First-principles data

chalcopyrite silver aluminum selenide by B1WC -> calculated max. energy gap near EF 2.187 eV, calculated E_LUMO − E_HOMO 2.187 eV; vs observed: band gap 2.7 eV (powder, diffuse reflectance)
In8TeS2Se5, neutral Se-on-S antisite (site 2 of 2) in a sheet, 32-atom cell by HSE06 -> calculated max. energy gap near EF 2.281 eV, calculated E_LUMO − E_HOMO 2.281 eV
Hf4ZrS10 (space group P-3m1) by LDA -> calculated max. energy gap near EF 0.790 eV, calculated E_LUMO − E_HOMO 0.790 eV
Cd5S2Se3 (space group #5) by HSE06 -> calculated max. energy gap near EF 1.680 eV, calculated E_LUMO − E_HOMO 1.680 eV
BeZn4Se3Te2 (space group #44), Li incorporated on the Zn sublattice (site 2 of 4), 1 in 12 by HSE06 -> calculated max. energy gap near EF 2.009 eV, calculated E_LUMO − E_HOMO 0.000 eV
TeSe2, P substituting for Se in a sheet, 1 in 24 by HSE06 -> calculated max. energy gap near EF 1.981 eV, calculated E_LUMO − E_HOMO 0.000 eV
KTaO3 (space group Pm-3m), W substituting for K, 1 in 8 by LDA (remark: doubtful: the moment doesn't fit the electron count, so bands are partly filled on this k-mesh) -> calculated max. energy gap near EF 1.814 eV, calculated E_LUMO − E_HOMO 0.000 eV; vs observed: undoped KTaO3 (Pm-3m): band gap 3.5 eV (powder, diffuse reflectance)
chalcopyrite cadmium silicon arsenide (space group #122), Be incorporated on the Cd sublattice, 1 in 8 by HSEsol -> calculated max. energy gap near EF 1.565 eV, calculated E_LUMO − E_HOMO 1.565 eV; vs observed: undoped CdSiAs2 (chalcopyrite, I-42d): band gap 1.55 eV (at Γ)
InGa3P3As (space group #8), neutral missing P atom (site 1 of 4), 32-atom cell by r²SCAN -> calculated max. energy gap near EF 0.822 eV, calculated E_LUMO − E_HOMO 0.000 eV
Mg2Cd3S4Te (space group #119), Au incorporated on the Cd sublattice (next to 4 S), 1 in 15 by r²SCAN+D3(BJ) -> calculated max. energy gap near EF 1.463 eV, calculated E_LUMO − E_HOMO 0.000 eV
K3NaZn2Sn2 (space group Pm), neutral K vacancy (site 2 of 3), 32-atom cell by HSE06 (remark: doubtful: the moment doesn't fit the electron count, so bands are partly filled on this k-mesh) -> calculated max. energy gap near EF 0.287 eV, calculated E_LUMO − E_HOMO 0.000 eV, net spin magnetic moment per cell 0.750 μB, largest single-site spin moment (m_max) 0.114 μB
Cs2BaI4 (space group #12) by HSE06 -> calculated max. energy gap near EF 4.429 eV, calculated E_LUMO − E_HOMO 4.429 eV